DFT results

compound  space group  system  method  volume per atom [A^3/atom]  experiment
W3MoS8  Pmm2, No. 25  -1.2% biaxial strain in the (010) plane  CHGNet 0.3.0+D3(BJ) (machine-learned potential)  17.5  -
antiperovskite Ca3PbO  Pm-3m  -  MACE-MPA-0 (machine-learned potential)  23.6  volume = 22.77 Å³/atom (diffraction)
YInN2  P4/nmm, No. 129  -  DFT-PBE  14.0  -
In3ScN4  P3m1  -  LAK  15.8  -